Task: estimate the DFT-r2SCAN result for Na₂UO₄ (Pccn, orthorhombic).
Answer: E_form -2.78 eV per atom
Experiment gives Na2UO4 (Pccn) a formation enthalpy of -1880 kJ/mol, or -2.79 eV per atom (at 298 K, by solution calorimetry).

Task: estimate the DFT-r2SCAN result for Eu₂AlSbO₇ (Imma, orthorhombic).
Answer: absolute local spin moment on Eu including SOC 5.92 μB and net spin moment μS from a spin-orbit calculation 11.95 μB per formula unit

Task: estimate the r2SCAN+rVV10 result for Sr₂PdBi₃ (Pmm2, orthorhombic).
Answer: (ρλ)_max (worst transport axis) 48.0 ×10⁻¹⁶ Ω m²

Q: What does DFT-r2SCAN give for Y₂MgRu₂ (Immm, orthorhombic)?
A: The ⟨q_Bader⟩(Y) is 1.52 e, the ⟨q_Bader⟩(Mg) is 1.39 e and the ⟨q_Bader⟩(Ru) is -2.22 e.